DFT results

crystal  symmetry  system  theory  remark  result  experiment
CuFeHf3  Fmmm, #69  -  PET-OMat-S (machine-learned potential)  -  bulk modulus B0 112 GPa  -
Ag2Au5Zr  I4/mmm, #139  -  DFT (r2SCAN)  -  E_form -0.26 eV/atom  -
ordered ZrSe1.6Te0.4  P3m1, #156  -3% biaxial strain in the (0001) plane, other dimensions held  hybrid DFT (HSE06)  -  near-Fermi-level density of states (DOS, window half-width ≈ 0.4 eV) 0.160 states/eV per atom  -
HfLi2Na2S2O2  C2/m, #12  -  TASK  -  hole eff. mass (directional harmonic avg.) 0.687 m_e  -
Al5In2As4Sb3  R3m, #160  on the lattice of Ga2Al5As4Sb3  hybrid DFT (HSE06)  -  calculated minimum direct band gap 0.496 eV  -
CuBa2LiO4  P4/mmm, #123  -  vdW-DF2  without LO-TO splitting  ω_max(Γ) 440 cm⁻¹  -
Sc4S3  Cmmm  -  DFT (r2SCAN)  -  near-Fermi-level density of states (DOS, window half-width ≈ 0.2 eV) 0.487 states/eV per atom  -
As4SO7  P-1, #2  at 6 GPa  r2SCAN+D3(BJ)  -  mean atomic volume 13.3 Å3/atom  -
CO2 (carbon dioxide)  P42/mnm, #136  -  DFT (LDA)  -  calculated Eg 6.55 eV  -
Ga4AlNSb4  R3m, #160  -  DFT (LDA)  -  near-Fermi-level density of states (DOS, window half-width ≈ 0.2 eV) 0.124 states/eV per atom  -
Sc2HfIn  P4/mmm  -  DFT (PBEsol)  -  c13 69.82 GPa; c33 100.4 GPa; c44 80.01 GPa; Voigt-Reuss-Hill Poisson ratio ν_VRH 0.255; longitudinal sound velocity vl (polycrystalline) 4.447 km/s; transverse acoustic velocity vT in polycrystalline form 2.551 km/s  -
PdAgSn6  R-3  -  DFT (PBEsol)  -  lowest ω_opt(Γ) (< 0 if imaginary) 27.94 cm⁻¹  -
CsMoSeO6  P312  -  SOGGA  -  near-Fermi-level density of states (DOS, window half-width ≈ 0.2 eV) 0.188 states/eV per atom  -
NiCo4InSe8  F-43m, #216  -  PET-OMat-S (machine-learned potential)  without LO-TO splitting  ω_max(Γ) 272 cm⁻¹  -
Ru2Ge3  R-3c, #167  -  MACE-MPA-0 (machine-learned potential)  -  mean atomic volume 16.9 Å3/atom  Ru2Ge3 (Pbcn): volume = 15.11 Å³/atom (diffraction)
AlIn5P2As4  P4mm, #99  -  TM  -  near-Fermi-level density of states (DOS, window half-width ≈ 0.4 eV) 0.439 states/eV per atom  -
FeCoPtAu5  Pmm2  -  DFT (PBEsol)  -  mean atomic volume 15.4 Å3/atom  -
CrMnP2  P63/mmc, #194  -  AM05  -  near-Fermi-level density of states (DOS, window half-width ≈ 0.2 eV) 0.665 states/eV per atom; DOS spin polarization near EF 0.41 %; maximum local spin moment 1.122 Bohr magnetons  -
Pd2Ir7  P-31m, #162  -  PET-OMat-S (machine-learned potential)  -  bulk modulus B0 286 GPa  -
RuPt3  P4/nmm  at 10 GPa  DFT (r2SCAN)  -  near-Fermi-level density of states (DOS, window half-width ≈ 0.2 eV) 1.191 states/eV per atom  -
Ru2CoSb  Fm-3m, #225  -  hybrid DFT (HSE06)  -  mean atomic volume 14.4 Å3/atom  -
In2B2Al3P7  R3m, #160  -  DFT (r2SCAN)  -  mean atomic volume 19.4 Å3/atom  -
HgCr2O4  I41/amd  -3% biaxial strain in the (100) plane  DFT (LDA)  -  net magnetization 0.00 μ_B/atom  -
Pt6WCr  P-6m2, #187  -  DFT (r2SCAN)  -  DOS spin polarization near EF 22.73 %; Voigt–Reuss–Hill shear modulus 88.54 GPa; modulus of elasticity (Hill average) 239.3 GPa; c11 424.9 GPa; c12 188.3 GPa; c13 198.2 GPa  -
Cd2AgSbSe4  Cm, #8  -  M11  -  calculated Eg 5.60 eV  -
In2Ti6N  P-3m1, #164  at 4.5 GPa  hybrid DFT (HSE06)  -  mean atomic volume 15.6 Å3/atom  -
GaB2Sb3  Imm2  -  CAM-B3LYP  -  calculated minimum direct band gap 3.820 eV  -
Ti2N2S  Cmc21, #36  +1% uniaxial strain along [001]  hybrid DFT (HSE06)  -  calculated minimum direct band gap 2.263 eV  -
AlCuAg2Se4  I-4, #82  +2.4% uniaxial strain along [001]  PBEsol+DMFT  -  maximum long-time d-shell magnetic moment in the paramagnetic phase 0.025 Bohr magnetons; largest instantaneous d-electron local moment 0.402 Bohr magnetons; quasiparticle mass renormalisation 1.004  -
TaWCo6  Pmm2  +2% biaxial strain in the (001) plane  hybrid DFT (HSE06)  doubtful: the cells may be in different spin or electronic states, so their differences needn't come from the stated change  net magnetization 1.09 μ_B/atom  -
Ti3S3Se2Te  P3m1, #156  on the lattice of Zr3S3Se2Te  r2SCAN+D3(BJ)  -  mean nearest-neighbour distance 2.558 Å; mean distance d_avg of the 6 nearest atoms from the Ti site 2.582 Å  -
Ag2CoY3  P4/mmm, #123  -  WC  -  net magnetization 0.11 μ_B/atom  -